{"formula": "NaLi2CrO4", "sg": "I-42m", "case": "V_{Cr}^{×}, supercell of 32 atoms", "xc": "r2SCAN0", "remark": "doubtful: the run may have ended in a false, metastable or unconverged electronic or spin state", "calculated largest eigenvalue gap in the neighborhood of the Fermi level [eV]": 2.001, "calculated energy separation between the highest filled and lowest empty states [eV]": 2.001, "total spin moment m_s of the cell [μ_B]": 6}
{"formula": "Hg2GeTe4", "sg": "I-4", "xc": "TPSS", "calculated largest eigenvalue gap in the neighborhood of the Fermi level [eV]": 0.232, "calculated energy separation between the highest filled and lowest empty states [eV]": 0.232, "lab value": "band gap = 0.4 eV (polycrystal, Goldsmid-Sharp estimate from the measured Seebeck maximum)"}
{"formula": "SrPb3S4", "sg": "Cmmm", "case": "Sb_{S} (next to 5 Pb and 1 Sr), 1 of 16 replaced", "xc": "HSE12s", "calculated largest eigenvalue gap in the neighborhood of the Fermi level [eV]": 0.988, "calculated energy separation between the highest filled and lowest empty states [eV]": 0.000}
{"formula": "AlSiCN", "sg": "P3m1", "case": "vanadium substitutional on silicon, 1 of 18 replaced", "xc": "M06-SX", "remark": "doubtful", "calculated largest eigenvalue gap in the neighborhood of the Fermi level [eV]": 1.618}
{"formula": "Li3BiO4", "sg": "P2/c", "case": "F_{O} (6-fold site), doped with 6.25% fluorine", "xc": "r²SCAN", "calculated largest eigenvalue gap in the neighborhood of the Fermi level [eV]": 1.872, "calculated energy separation between the highest filled and lowest empty states [eV]": 0.180}
{"formula": "Cd4ZnS4Se", "sg": "Cm", "case": "Se_{Cd}^{×} (site 3 of 4), supercell of 30 atoms", "xc": "LDA", "calculated largest eigenvalue gap in the neighborhood of the Fermi level [eV]": 0.433, "calculated energy separation between the highest filled and lowest empty states [eV]": 0.433}
{"formula": "FrCoBr3", "sg": "P6_3/mmc", "case": "V_{Br}^{×}, supercell of 30 atoms", "xc": "r²SCAN", "calculated largest eigenvalue gap in the neighborhood of the Fermi level [eV]": 0.569, "calculated energy separation between the highest filled and lowest empty states [eV]": 0.101}
{"formula": "K4HClBr2", "sg": "P2/m", "xc": "r2SCAN+D4", "calculated largest eigenvalue gap in the neighborhood of the Fermi level [eV]": 4.319, "calculated energy separation between the highest filled and lowest empty states [eV]": 4.319}
{"formula": "GeSSe", "case": "sheet", "xc": "HSE", "calculated largest eigenvalue gap in the neighborhood of the Fermi level [eV]": 1.477, "calculated energy separation between the highest filled and lowest empty states [eV]": 1.477}
{"formula": "LiFeC2O6", "sg": "R-3", "case": "P_{O}, 1 of 24 replaced", "xc": "HSE", "remark": "not the ground state; doubtful", "calculated largest eigenvalue gap in the neighborhood of the Fermi level [eV]": 1.346}
{"formula": "K2NaIrCl6", "sg": "I4/m", "xc": "HSE", "calculated largest eigenvalue gap in the neighborhood of the Fermi level [eV]": 3.287, "calculated energy separation between the highest filled and lowest empty states [eV]": 3.287}
{"formula": "monoclinic indium niobate", "case": "Cd_{In}, 1 of 4 replaced", "xc": "HSE", "calculated largest eigenvalue gap in the neighborhood of the Fermi level [eV]": 4.249, "calculated energy separation between the highest filled and lowest empty states [eV]": 0.000, "total spin moment m_s of the cell [μ_B]": 1, "largest single-site spin moment (m_max) [μ_B]": 0.191}